Calculated properties

formula & symmetry & system & functional & remark & cell volume per atom [Å³ per atom] & experiment \\
\hline
ordered Ni$_{2}$Ge$_{0.5}$Si$_{0.5}$ & P-6m2, hexagonal & at 6 GPa & DFT (PBE) & - & 11.1 & - \\
AuAgSe (gold silver selenide) & Pmmm, orthorhombic & at 15 GPa & PET-MAD-S 1.6 (machine-learned potential) & - & 20.5 & - \\
Zr$_{4}$C$_{3}$N & Pm-3m, cubic & - & DFT (r2SCAN) & - & 12.8 & - \\
PtNi$_{3}$Ge$_{2}$Si$_{2}$ & Pm, monoclinic & -0.5% uniaxial strain along [010] & SevenNet-0 (machine-learned potential) & - & 13.7 & - \\
NbNF & Pmn21 & - & SevenNet-0 (machine-learned potential) & - & 13.3 & - \\
Fe7Co & P-6m2 & at 4 GPa & DFT (PBEsol) & - & 9.7 & - \\
Ag3AsO4 & P-43n & - & DFT (r2SCAN) & - & 14.5 & volume 14.31 Å³/atom (diffraction) \\
zinc-blende Si$_{0.5}$Ge$_{0.5}$ & - & at 4 GPa & DFT (PBEsol) & - & 20.5 & - \\
Mn2AlB2 MAB phase & Cmmm & -2.4% uniaxial strain along [100] & PET-OMat-S (machine-learned potential) & - & 8.9 & unstrained Mn2AlB2 (Cmmm): volume 9.35 Å³/atom (diffraction) \\
Mg6SSe5 & P3m1 & - & DFT (PBE) & - & 26.2 & - \\
PbZrO$_{3}$ (lead zirconium oxide) & Amm2, orthorhombic & +1.5% uniaxial strain along [010] & PET-OMat-S (machine-learned potential) & - & 15.1 & unstrained PbZrO3 (Amm2): volume 14.36 Å³/atom (diffraction) \\
CdPbS$_{2}$ (cadmium lead sulfide) & R3m, rhombohedral & - & PBE+D3(BJ) & - & 30.4 & - \\
ScPb2TaO6 & Imm2 & Pmm2 order with 100% unlike pairs & MACE-MPA-0 (machine-learned potential) & - & 14.2 & - \\
ordered Hg$_{0.5}$Zn$_{0.5}$Al$_{3}$ & P4/mmm, tetragonal & +1.2% biaxial strain in the (110) plane & DFT (PBEsol) & - & 17.0 & - \\
Pt$_{7}$NiGe$_{2}$Si$_{6}$ & Pm, monoclinic & +0.8% uniaxial strain along [100] & SevenNet-0 (machine-learned potential) & - & 15.4 & - \\
MgTiO3 & I4/mcm & at 2 GPa & rigid-ion Morse (force field) & - & 10.5 & MgTiO3 (R-3) at ambient pressure: volume 10.25 Å³/atom (diffraction) \\
Nb$_{2}$CuAl intermetallic & Pmmm, orthorhombic & +2% biaxial strain in the (001) plane & WC & - & 15.8 & - \\
RbAu$_{4}$In$_{6}$ intermetallic & P-6m2, hexagonal & - & PET-OMat-S (machine-learned potential) & - & 24.6 & volume 23.05 Å³/atom (293 K, diffraction) \\
O2-type LiCoO₂ & - & -1.5% biaxial strain in the (0001) plane & DFT (PBEsol) & - & 7.8 & unstrained LiCoO2 (R-3m): volume 8.06 Å³/atom (diffraction) \\
AgCuS (silver copper sulfide) & Cmcm, orthorhombic & -1.5% biaxial strain in the (001) plane & PET-OMat-S (machine-learned potential) & - & 18.6 & unstrained AgCuS (Cmcm): volume 18.00 Å³/atom (diffraction) \\
Ti$_{3}$NbO$_{8}$ (titanium niobium oxide) & P2/m, monoclinic & - & rVV10 & - & 11.1 & - \\
Pd$_{2}$InSb (palladium indium antimonide) & P2$_{1}$, monoclinic & at 4 GPa & MACE-MPA-0 (machine-learned potential) & - & 18.2 & - \\
Hg4PbSiP4 & Amm2 & at 2 GPa & PET-MAD-S 1.6 (machine-learned potential) & - & 22.7 & - \\
Mg4SnSiO8 & F-43m & - & SevenNet-l3i5 (machine-learned potential) & - & 10.7 & - \\
ordered MoS$_{0.5}$Se$_{1.5}$ & P3m1, trigonal & - & GFN1-xTB (tight binding) & doubtful: it relaxed to a cell whose proportions differ from the given one's by over 8% & 19.6 & - \\
ilmenite-type LiAsO$_{3}$ & - & -0.8% biaxial strain in the (0001) plane & DFT (PBEsol) & - & 9.5 & unstrained LiAsO3 (R-3): volume 9.48 Å³/atom (diffraction) \\
BaAg5 & P6/mmm & - & MACE-MPA-0 (machine-learned potential) & - & 24.7 & volume 21.94 Å³/atom (diffraction) \\
Mo$_{2}$RhPt intermetallic & Pmm2, orthorhombic & +0.8% biaxial strain in the (100) plane & DFT (PBEsol) & - & 14.8 & - \\
TaBaSe$_{2}$ (tantalum barium selenide) & P-6m2, hexagonal & - & PET-OMAD-S (machine-learned potential) & - & 26.2 & - \\
BaCa$_{2}$Ti$_{3}$O$_{9}$ (barium calcium titanium oxide) & Cmmm, orthorhombic & at 1.5 GPa & MACE-MPA-0 (machine-learned potential) & - & 12.1 & - \\
Ga$_{3}$AlP$_{3}$Sb & Pmm2, orthorhombic & - & GFN1-xTB (tight binding) & - & 23.4 & - \\
GaB$_{3}$N$_{2}$As$_{2}$ & Amm2, orthorhombic & - & PET-OMAD-S (machine-learned potential) & - & 11.3 & - \\